Computed values

Ag3Pt2Hf3 (P-62m, #189)
functional: MACE-MPA-0 (machine-learned potential)
elastic constant C44: 43.64 GPa
highest zone-centre vibration of the computed cell: 148.5 cm⁻¹
Poisson's ratio (Hill average): 0.348
longitudinal speed of sound in a polycrystal: 3.554 km/s
transverse speed of sound in a polycrystal: 1.715 km/s
elastic Debye temperature: 214.1 K

AlAu (Pnma, #62), (100) surface plane, 6.2 Å film
functional: r2SCAN meta-GGA
work function: 4.38 eV

montroydite (mercuric oxide), O-site As (As_O), 1 in 16
functional: M08-HX
calculated widest gap near the Fermi level: 3.677 eV
calculated gap between filled and empty levels: 3.677 eV
net spin moment of the cell: 1 μB
largest spin moment on one atom: 0.384 μB
expt.: undoped HgO (Pnma): band gap 2.2 eV

Zn4Au2Zr3, (001)-oriented slab, about 14 Å thick ({10-11} on the underlying hexagonal axes), with Cu for the outermost Zn
functional: r2SCAN meta-GGA
density of states within about 0.2 eV of the Fermi level: 0.600 states/eV per atom

CuO2Br (R-3m), (11-20) surface, 7.9 Å film
functional: r2SCAN meta-GGA
net moment: 0.25 μB/atom

Sn2AuNi2 (P3m1, #156)
functional: r²SCAN+rVV10
volume: 16.7 Å³/atom

GaAl2Cu5 (Fmmm, #69)
functional: GGA-PBEsol
volume: 12.5 Å³/atom

Lu2Si2O7 (C2/m), Rh substituting for Lu, 1 in 6
functional: DSH
calculated widest gap near the Fermi level: 6.920 eV
calculated gap between filled and empty levels: 6.920 eV
expt.: undoped Lu2Si2O7 (C2/m): optical gap 7.15 eV (10 K, exciton peak in synchrotron VUV luminescence excitation)

MnFe2 (Fmmm), (001) surface, 11.9 Å film
functional: DFT-LDA
work function: 4.93 eV

ScAsSe (Pnma), (001) surface, 4.5 Å film
functional: HISS
calculated smallest direct gap: 1.562 eV

Pd2GeSi (P4mm, #99), (110) surface plane, 14.5 Å film
functional: GGA-PBEsol
surface energy: 0.85 J/m2

AgRb5As2 (R-3m, #166), As-site Sn (Sn_As), 1 in 8
functional: r2SCAN meta-GGA
lattice constant a: 6.022 Å
lattice constant c: 28.48 Å
mean distance from the doped site to its nearest neighbour: 2.697 Å
change in volume per atom: 2.773 %